| formula | space group | system | method | remark | result | lab value |
|---|---|---|---|---|---|---|
| AlCo2Si2 | P-3m1 | indium at the cobalt position (In_Co), 1 of 12 replaced | r2SCAN | - | cell parameter a 3.968 Å; c-axis lattice parameter 4.630 Å; average of the 11 shortest interatomic distances from the doping site 2.681 Å; volume change per atom 4.903 % | - |
| GaAlIn4P3Sb3 | Pmm2 | - | r2SCAN | - | shear modulus (VRH average) 31.76 GPa; isotropic Young's modulus in the Voigt–Reuss–Hill (VRH) scheme 80.60 GPa; mixing energy relative to GaAl5P3Sb3 and GaIn5P3Sb3 in the Pmm2 structure -3.293 meV atom⁻¹; ν_VRH 0.269; Vickers hardness predicted by an empirical model 4.796 GPa; polycrystalline longitudinal sound velocity 4.481 km/s | - |
| AgCu3Li4O8Sr4 | Pm | - | SevenNet-0 (machine-learned potential) | - | mean atomic volume 14.9 Å³/atom | - |
| Cs2PdTe2(100) surface | Immm | 6.1 Å thick layer | PET-OMAD-S (machine-learned potential) | - | specific surface energy 0.45 J/m^2 | - |
| AlCdSbSe | R3m | tin at the antimony position (Sn_Sb), 1 of 16 replaced | DD-RSH-CAM | doubtful: the k-mesh, or the interpolation on it, may be too coarse | calculated widest band gap in the vicinity of the Fermi level 0.717 eV; total magnetic moment per cell 1 μ_B; largest atomic spin magnetic moment 0.138 μ_B | - |
| TiTe | Pnma | - | HSE06 | - | calculated energy band gap 0.00 eV | - |
| CrFe3Ta2 | R-3m | neutral tantalum-on-chromium antisite defect (Ta_Cr), 24-atom host supercell | r2SCAN | - | avg. 1NN radial relaxation around the defect (+ outward, − inward) 0.040 Å; maximum host-atom displacement 0.060 Å | - |
| PRhSe | P213 | - | mBJ | - | photon energy at which the absorption coefficient reaches 10 μm⁻¹ 2.024 eV; reflectance at 589 nm 50.53 %; real refractive index (589 nm) 5.803; optical extinction coefficient at a wavelength of 589 nm 0.801; real refractive index (193 nm) 1.521; optical extinction coefficient at a wavelength of 193 nm 2.317 | - |
| Fe8S4TeSe3 | I4mm | - | r2SCAN+D3(BJ) | - | mean atomic volume 17.4 Å³/atom | - |
| Ag4HfSc | P4/mmm | - | PBEsol | - | mean atomic volume 18.0 Å³/atom | - |
| Al2NiSc(001) surface | Cmcm | 13.3 Å thick layer | r2SCAN | - | specific surface energy 2.07 J/m^2 | - |
| Mg5NiPt6 | Immm | neutral vacant magnesium site (Vac_Mg) (site 3 of 3), 36-atom cell, chemical potentials of the pure elements | PET-OMat-S (machine-learned potential) | - | defect formation enthalpy ΔHf 2.62 eV | - |
| Mn5FeGe3 | P63/mcm | - | HISS | - | density of states within about 0.4 eV of the Fermi energy 0.370 states/eV per atom; degree of spin polarisation around EF -29.36 %; largest atomic spin magnetic moment 3.988 μ_B | - |
| CuF6Sb | R-3 | neutral antimony-on-copper antisite defect (Sb_Cu), 32-atom host supercell | HSE06 | - | total magnetic moment per cell 3.007 μ_B; largest atomic spin magnetic moment 0.819 μ_B | - |
| CaHfPd6 | P4/mmm | barium at the calcium position (Ba_Ca), 1 of 4 replaced | r2SCAN | - | density of states within about 0.4 eV of the Fermi energy 0.435 states/eV per atom | - |
| CGe9(100) surface | Imm2 | 3.8 Å thick layer | HSE06 | - | ionization potential (IP) 5.26 eV | - |
| GaNi2Sc(110) surface | Fm-3m | 10.5 Å thick layer | HSE12s | - | density of states within about 0.2 eV of the Fermi energy 0.493 states/eV per atom | - |
| Nb5S4 | I4/m | (101) surface, 12.5 Å film | r2SCAN+SOC | doubtful: it includes the strain energy of another functional's geometry | specific surface energy 1.47 J/m^2 | - |
| GeHfV(001) surface | P4/nmm | 14.4 Å thick layer | r2SCAN+SOC | - | specific surface energy 2.36 J/m^2 | - |
| Sb2Te3 | Fdd2 | - | LDA | - | B0 28 GPa | Sb2Te3 (alpha, rhombohedral, R-3m): bulk modulus = 36.1 GPa (powder, equation of state from earlier experiments) |
| GePd4Se8 | R-3m | neutral vacant palladium site (Vac_Pd) (site 2 of 2), 26-atom cell, chemical potentials of the pure elements | r2SCAN | - | defect formation enthalpy ΔHf 2.82 eV | - |
| SSb2SeTe | C2/m | - | HISS | - | calculated min. direct gap 0.221 eV | - |
| LaNa2S3TeY | Pm | - | B1WC | - | calculated energy band gap 2.33 eV | - |
| Ni2Se3 | R-3c | (10-11) surface, 7.5 Å film | r2SCAN | - | specific surface energy 0.66 J/m^2 | - |